Calculated properties

tetragonal Lu3Y2Pt2In in I4cm, no. 108, hydrogen in an interstitial position by r2SCAN => binding energy of a single interstitial H atom 1.18 eV, volume change on inserting one H atom -1.0 Å³, M_tot(host cell + one H atom) − M_tot(host cell) -0.95 μ_B
monoclinic Ca2TiSnO6 in P21/c, no. 14 by r2SCAN => net spin moment 0.00 μB per atom
orthorhombic Os3IrB4 in Amm2, no. 38 by r2SCAN => energy relative to competing phases 18 meV per atom, DOS(EF) 0.22 per eV per atom
monoclinic CaSiSe3 in P21/c, no. 14 by r2SCAN+rVV10 => mass density 3.80 g cm⁻³, cohesive energy Ec 4.20 eV atom⁻¹
rhombohedral SrCa2Ni9 in R-3m, no. 166 by r2SCAN => formation energy from the elements -0.06 eV atom⁻¹
Si(001) surface with an additional 2 B and 4 H (configuration 71994a) by PBEsol => E − E_initial -3.85 eV
tetragonal U2RhC2 in I4/mmm, no. 139 by r2SCAN => net spin moment 0.54 μB per atom
trigonal NaBiGe2Cl14 in P-31c, no. 163 by vdW-DF-cx => average volume per atom 32.8 Å^3/atom
ZrTiAs in P4/nmm, (001) surface by PBE => surface energy γ 1.94 J/m^2
CaRuSi in P4/nmm by r2SCAN => mass density 4.68 g cm⁻³, energy relative to competing phases -66 meV per atom, cohesive energy Ec 5.07 eV atom⁻¹, DOS(EF) 0.32 per eV per atom
monoclinic BaP3 in C2/m, no. 12 by r2SCAN+rVV10 => net spin moment 0.00 μB per atom
rhombohedral Ba3Y4O9 (10-14) in R3, no. 146 by r2SCAN => surface energy γ 1.16 J/m^2
hexagonal LaNi3Zn2 in P6/mmm, no. 191 by PBEsol => net spin moment 0.00 μB per atom
Pt3B12S8 in R-3m by r2SCAN => shear modulus μ 62 GPa, modulus of elasticity 158 GPa
rhombohedral Tb5Al4C6H2 in R-3m, no. 166 by r2SCAN => mass density 6.96 g cm⁻³, energy relative to competing phases 16 meV per atom, DOS(EF) 0.12 per eV per atom
2H-WS2 in P63/mmc, no. 194 by HSE06 => calculated E_gap 1.57 eV [observed: band gap 1.4 eV (layered van der Waals crystal, 300 K, ionic liquid-gated ambipolar transistor transfer curves)]
tetragonal Cu2BeTe2 in P-4m2, no. 115 by r2SCAN => calculated E_gap 0.11 eV
monoclinic Ba5Pd3H2 (2 0 -3) in C2/m, no. 12 by r2SCAN => surface energy γ 0.39 J/m^2
tetragonal ThCo2GaGe in I4mm, no. 107 by r2SCAN => energy relative to competing phases 25 meV per atom, DOS(EF) 0.41 per eV per atom
Ir2ZnB2 in I4/mmm by r2SCAN => formation energy from the elements -0.22 eV atom⁻¹
10^19.73 cm⁻³ Be-doped BAs from growth at 800 °C and anion share 1 by HSE (25% exact exchange, 33% in cubic BN) defect energies in mass action (remark: in holes, at the solubility limit) => log10 of the doping limit in cm⁻³ 18.67
hexagonal Ni6GeSi2 in P-62c, no. 190 by r2SCAN => calculated E_gap 0.00 eV
tetragonal LaCu2Ge2 in I4/mmm, no. 139 by r2SCAN+rVV10 => formation energy from the elements -0.62 eV atom⁻¹
rhombohedral Y2GeI2 in R-3m, no. 166 by rev-vdW-DF2 => average volume per atom 32.1 Å^3/atom
tetragonal CeBe2N2 (0 0 1) in I4/mmm, no. 139 by r2SCAN => surface energy γ 1.10 J/m^2
hexagonal UB2 (10-10) in P6/mmm, no. 191 by PBE => workfunction 2.70 eV [observed: UB2 (P6/mmm): work function 3.3 eV (extrapolated to 0 K from linear high-temperature dependence)]
tetragonal ThNI in P4/nmm, no. 129 by HSE06 => calculated direct band gap 3.76 eV
Ir3Ga in Pm-3m by r2SCAN => average volume per atom 14.2 Å^3/atom
MgZnO2 in P3m1, (11-20) surface by r2SCAN => surface energy γ 1.35 J/m^2
tetragonal Ba3Nd8HgPd4O20 in I4/m, no. 87 by r2SCAN => mass density 7.75 g cm⁻³, energy relative to competing phases 34 meV per atom
LiSi2N3 in Cmc21 by r2SCAN => K0 169 GPa
Pb8Zn3F22 in Pc by r2SCAN => net spin moment 0.00 μB per atom